Computed values

SnLi<sub>2</sub>K<sub>2</sub>Te<sub>4</sub>, (110) thin film, ~9 Å thick, indexed on the ordered crystal's axes, outermost Te replaced by S / DFT (PBEsol) / ionisation energy: 5.39 eV
KNa2YCl6 in R3 / SCAN (remark: doubtful: it includes the strain energy of another functional's geometry) / E<sub>form</sub>: -2.36 eV atom⁻¹
hafnium monoboride in Cmcm, No. 63, (001) surface plane, 9.6 Å slab / HISS (remark: doubtful: it includes the strain energy of another functional's geometry) / surface energy σ: 3.05 J/m^2
TiNb2Si6 in C222, (001) surface, 19.7 Å film / DFT (PBEsol) / surface energy σ: 2.49 J/m^2
carbon in Fd-3m, No. 227, (111) surface plane, 6.2 Å layer with hydrogen surface passivation / optB88-vdW / calculated band gap E<sub>g</sub>: 2.80 eV [experiment: bulk C (diamond, Fd-3m): band gap 5.47 eV (300 K)]
alpha-lead dioxide in Pbcn, No. 60, F incorporated on the O sublattice (FO), on 1 of 16 sublattice sites / r2SCAN meta-GGA / ΔE<sub>sub</sub>: -2.12 eV
Ti<sub>3</sub>ZrC<sub>3</sub>N in R3m, No. 160, neutral Ti vacancy (VTi) (site 3 of 3), 32-atom supercell / TASK / near-Fermi-level density of states (DOS, window half-width ≈ 0.4 eV): 0.170 states/eV per atom
Al<sub>3</sub>Co<sub>2</sub> in P-3m1, No. 164 / DFT (PBEsol) / mean atomic volume: 13.3 Å³/atom
Sn<sub>2</sub>TaS<sub>4</sub>Se<sub>2</sub> in C2/m, No. 12 / r²SCAN+D3(BJ) / a: 13.69 Å / cell parameter along the b axis: 3.592 Å / unit-cell parameter c: 8.842 Å
CdSr<sub>2</sub>As<sub>2</sub> in Cmc2<sub>1</sub>, No. 36 / r2SCAN meta-GGA / a: 4.461 Å / cell parameter along the b axis: 16.96 Å / unit-cell parameter c: 7.665 Å [experiment: a = 4.446, b = 16.904, c = 7.588 Å (single crystal, single-crystal X-ray diffraction, on the paper's own axes)]
AgBr<sub>3</sub> in R-3m, No. 166, (11-20) surface plane, 4.2 Å slab / SCAN / ionisation energy: 6.52 eV
EuPtGe in P213, (001) surface, 6.5 Å film / HISS / magnetic moment per atom: 2.42 μB/atom
InSbS<sub>2</sub>Se in P2<sub>1</sub>/m, No. 11 / r²SCAN+D3(BJ) / mean atomic volume: 26.3 Å³/atom
CoFe<sub>5</sub> in P-3m1, No. 164 / DFT (PBEsol) / a: 3.959 Å / unit-cell parameter c: 4.853 Å / ρ: 8.525 g/cm^3 / mean distance to the closest neighbouring atom: 2.421 Å / shortest interatomic contact: 2.420 Å
Bi<sub>2</sub>Co<sub>2</sub>TaSc in Pmn2<sub>1</sub>, No. 31, (100) surface plane, 6.4 Å slab / r2SCAN meta-GGA / mean distance to the closest neighbouring atom: 2.523 Å / film thickness measured between the outermost atomic centers: 4.850 Å / shortest interatomic contact: 2.346 Å
AuCuLaGe<sub>2</sub> in I-4m2, No. 119, (100) surface plane, 6.4 Å slab / DFT (PBEsol) / E<sub>vac</sub> − E<sub>F</sub>: 3.99 eV
Zr3VIn2C2 in P3m1, P substituting for C (next to 3 V and 3 Zr), 1 in 8 / HSE06 hybrid DFT / spin polarization P close to the Fermi level: -0.01 % / largest on-site spin moment: 1.703 μB
Mn<sub>5</sub>Ta in Cmmm, No. 65 / DFT (PBEsol) / near-Fermi-level density of states (DOS, window half-width ≈ 0.4 eV): 1.331 states/eV per atom / spin polarization P close to the Fermi level: 50.45 % / largest on-site spin moment: 1.918 μB
Ga<sub>3</sub>Sr<sub>4</sub>Ge in Pmm2, No. 25, neutral interstitial O (O<sub>i</sub>), 32-atom supercell, referenced to the pure elements / HSE06 hybrid DFT (remark: doubtful: it includes the strain energy of another functional's geometry) / formation enthalpy: -4.27 eV
SnGe<sub>5</sub> in P2<sub>1</sub>/m, No. 11, Ga incorporated on the Sn sublattice (GaSn), on 1 of 8 sublattice sites / DFT-LDA / near-Fermi-level density of states (DOS, window half-width ≈ 0.4 eV): 0.115 states/eV per atom
AgErTe<sub>2</sub> in P-42<sub>1</sub>m, No. 113, (001) surface plane, 9.4 Å slab / PET-OMat-S (machine-learned potential) / surface energy σ: 0.22 J/m^2
Pb<sub>7</sub>S<sub>3</sub>SeTe<sub>3</sub> in Cm, No. 8, Li incorporated on the Pb sublattice (LiPb) (site 4 of 7), on 1 of 21 sublattice sites / DFT (PBEsol) / ΔE<sub>sub</sub>: -0.36 eV
Cu<sub>2</sub>NiCo<sub>4</sub> in R3m, No. 160, (11-20) surface plane, 3.7 Å slab / r2SCAN meta-GGA / near-Fermi-level density of states (DOS, window half-width ≈ 0.2 eV): 0.613 states/eV per atom / largest on-site spin moment: 2.133 μB
chalcopyrite-type CuPN<sub>2</sub> / HSEsol / calculated widest gap in the density of states around E<sub>F</sub>: 3.293 eV / calculated E<sub>LUMO</sub> − E<sub>HOMO</sub>: 3.293 eV
FeRh2Pt in P4/mmm / PBEsol+DMFT / highest long-lived on-site d-electron moment in the paramagnetic (PM) phase: 2.756 μB / instantaneous d-shell moment (maximum over sites): 2.959 μB
AlGa<sub>2</sub>As<sub>3</sub> in R3, No. 146, Cd incorporated on the Al sublattice (CdAl) (site 2 of 2), on 1 of 4 sublattice sites / DFT-LDA (remark: doubtful: it includes the strain energy of another functional's geometry) / ΔE<sub>sub</sub>: 1.46 eV
MnCrMg<sub>6</sub>O<sub>8</sub> in P4/mmm, No. 123, neutral O vacancy (VO) (next to 4 Mg and 2 Mn), 32-atom supercell, referenced to the pure elements / DFT (PBEsol) / formation enthalpy: 5.53 eV
ordered BeHg<sub>0.5</sub>Zn<sub>1.5</sub>S<sub>3</sub> in C2, No. 5, (100) surface plane, 16.7 Å slab / HSE06 hybrid DFT / surface energy σ: 0.49 J/m^2
YTe<sub>2</sub> in P4/nmm, No. 129, neutral Te on the Y site (TeY), 24-atom supercell / HSE06 hybrid DFT (remark: doubtful: the cell's symmetry or starting geometry may have kept it from a lower structure) / near-Fermi-level density of states (DOS, window half-width ≈ 0.4 eV): 0.288 states/eV per atom
InRh<sub>2</sub>Mn in Fm-3m, No. 225, Pb incorporated on the In sublattice (PbIn), on 1 of 8 sublattice sites / DFT (PBEsol) (remark: not the ground state) / near-Fermi-level density of states (DOS, window half-width ≈ 0.4 eV): 0.631 states/eV per atom / spin polarization P close to the Fermi level: 63.08 % / largest on-site spin moment: 3.689 μB
AgLuTe<sub>2</sub> in P-3m1, No. 164, (11-20) surface plane, 10.6 Å slab / DFT (PBEsol) / electron affinity χ: 4.13 eV
Ba4Cu4TeSSe4 in P-1 / PET-OMat-S+D3(BJ) (machine-learned potential) / Θ<sub>D</sub> (elastic): 207.6 K